First-principles data

[PBEsol] Mg1 O4 Zn3 [Cm], (010) surface, 8.1 Å film: E_vac − E_VBM = 5.90 eV
[PBE] lautite (CuAsS): DOS within ~0.4 eV of EF = 0.106 states/eV per atom
[PBE0@PBE] beta-trisilicon tetranitride [P63/m], (0001) surface, 4.4 Å film: CBM depth below vacuum = 3.79 eV; vs experiment: Si3N4 (amorphous): electron affinity 2.1 eV
[PBEsol] B4 N3 P1 [Cm], N-site C (site 2 of 3), 1 in 15: lattice parameter a = 6.029 angstrom, unit-cell edge length b = 2.579 angstrom, length of lattice vector c = 9.221 angstrom, average distance from the impurity site to the 3 nearest atoms = 1.489 angstrom, relative change in mean atomic volume = 0.996 %
[PET-MAD-S 1.6 (machine-learned potential)] Hf1 Si4 Ti1 [Amm2]: formation energy from the elements = -0.54 eV atom⁻¹
[r2SCAN] Nb1 P2 Ta1 [Pc]: maximum phonon frequency at Γ (simulation cell) = 402.5 cm-1, ΔH_mix relative to NbP (I41md) and TaP (I41md) = -1.175 meV/atom
[r2SCAN+D3(BJ)] Li6 S8 Si1 W1 [P-42m], neutral vacancy on the S sublattice (4-fold site), 32-atom cell, from the pure elements: formation energy = 2.31 eV
[vdW-DF2] zinc-blende indium monophosphide [F-43m], (110) surface, 8.3 Å film (remark: doubtful: it includes the strain energy of another functional's geometry): E_surf = 0.60 J/m2; vs experiment: surface energy 0.86 J/m² (single crystal, (110) face, indentation bend fracture)
[AM05] Al1 Cu1 [R-3m], (10-10) surface, 7.1 Å film: E_vac − EF = 4.13 eV
[PBEsol] Co5 Fe1 [Cm], Co-site Ru (site 6 of 10), 10% Ru: DOS within ~0.4 eV of EF = 1.337 states/eV per atom, spin polarisation in the vicinity of the Fermi level = -9.21 %, total spin magnetic moment of the cell = 17.19 μB, largest on-site spin moment = 2.301 μB
[PBEsol] Ag2CuAl2, (001) film, about 9 Å thick ({110} on the underlying tetragonal axes), with Au for the outermost Ag: DOS within ~0.2 eV of EF = 0.325 states/eV per atom
[LDA] Ta2VC3 [C2/m], Mo substituting for Ta, 1 in 10: DOS within ~0.4 eV of EF = 0.432 states/eV per atom
[SevenNet-0 (machine-learned potential)] Cu3 In1 O2 [R-3m], In-site Cd, 1 in 4: substitution energy = 0.27 eV
[r2SCAN+D3(BJ)] 1T'-molybdenum(IV) telluride, two-dimensional structure, 2 layers: E_vac − EF = 4.68 eV; vs experiment: MoTe2 (1T' (monoclinic), P21/m): work function 4.5 eV (film, UPS)
[r2SCAN+rVV10] fcc iridium, substitutional Pd, 1 in 27: DOS within ~0.4 eV of EF = 0.931 states/eV per atom
[r2SCAN] Mo1 Te4 W1 [Cm] (remark: doubtful: it includes the strain energy of another functional's geometry): formation energy from the elements = -0.16 eV atom⁻¹